First-principles data

Task: estimate the HSE06 result for BiInS [C2/m].
Answer: theoretical direct band gap 0.96 eV, theoretical E_gap with SO coupling 0.40 eV and theoretical SOC-corrected minimum direct gap 0.40 eV

Task: estimate the HSE06 result for CuK2O7P2 [P-421m].
Answer: theoretical direct band gap 3.95 eV

Task: estimate the r²SCAN+U result for Cl6InPuTl [Pc].
Answer: theoretical direct band gap 1.08 eV and theoretical E_gap with SO coupling 1.18 eV

Task: estimate the HSE06 result for CuCrW2O8 [C2/c].
Answer: theoretical direct band gap 1.76 eV and theoretical E_gap with SO coupling 1.62 eV

Task: estimate the r²SCAN+rVV10 result for AgB2PO6 [C2/c].
Answer: theoretical direct band gap 2.61 eV

Task: estimate the HSE06 result for Cr4CuFeS4Se4 [F-43m].
Answer: theoretical direct band gap 1.53 eV

Task: estimate the HSE06 result for FrNO2 [P3121].
Answer: theoretical direct band gap 4.43 eV, theoretical E_gap with SO coupling 4.24 eV and theoretical SOC-corrected minimum direct gap 4.39 eV

Task: estimate the HSE06 result for Al2As4Ca3 [C2/c].
Answer: theoretical direct band gap 1.73 eV and theoretical E_gap with SO coupling 1.71 eV

Q: What does HSE06 give for CoF6Ti [R-3]?
A: The theoretical direct band gap is 3.96 eV.

Q: What does r²SCAN+rVV10 give for Br8Ga2Pt [C2/m]?
A: The theoretical direct band gap is 2.20 eV and the theoretical E_gap with SO coupling is 1.97 eV.

Q: What does HSE06 give for CrO3V [C2]?
A: The theoretical direct band gap is 2.88 eV.

Q: What does HSE06 give for Co2MnO6Pa [P1]?
A: The theoretical direct band gap is 2.91 eV and the theoretical E_gap with SO coupling is 2.65 eV.

Q: What does HSE06 give for CsCuF6 [R-3m]?
A: The theoretical direct band gap is 2.83 eV and the theoretical E_gap with SO coupling is 2.74 eV.

Task: estimate the HSE06 result for Ca2ZnSnO5 [Cmc21].
Answer: theoretical direct band gap 3.72 eV, theoretical E_gap with SO coupling 3.72 eV and theoretical SOC-corrected minimum direct gap 3.72 eV

Q: What does HSE06 give for N2O3Zr3 [Cm]?
A: The theoretical direct band gap is 4.27 eV and the theoretical E_gap with SO coupling is 4.01 eV.

Task: estimate the HSE06 result for Cu2F8PbTl [I-4].
Answer: theoretical direct band gap 0.42 eV

Task: estimate the HSE06 result for GdAmV2O8 [I-4m2].
Answer: theoretical direct band gap 3.02 eV

Q: What does HSE06 give for Cs3Pu2Se6U [C2/m]?
A: The theoretical direct band gap is 0.93 eV.

Task: estimate the HSE06 result for BaCaTe2 [R3m].
Answer: theoretical direct band gap 2.80 eV, theoretical E_gap with SO coupling 2.08 eV and theoretical SOC-corrected minimum direct gap 2.61 eV

Q: What does r²SCAN give for MgCo2Ga2 [P4/m]?
A: The theoretical direct band gap is 0.46 eV.

Q: What does HSE06 give for β-GaSe [P63/mmc]?
A: The theoretical direct band gap is 1.88 eV and the theoretical E_gap with SO coupling is 1.86 eV.
As measured, it has a smallest direct gap of 1.97 eV (powder, diffuse reflectance) and a band gap of 2.0 eV.

Task: estimate the HSE06 result for As4Ba2Ga2Mg [C2/m].
Answer: theoretical direct band gap 0.79 eV and theoretical E_gap with SO coupling 0.46 eV

Q: What does HSE06 give for Br2EuNiO2Sr [I4mm]?
A: The theoretical direct band gap is 1.58 eV.

Task: estimate the HSE06 result for SrCaBr4 [P2/m].
Answer: theoretical direct band gap 5.56 eV and theoretical E_gap with SO coupling 5.48 eV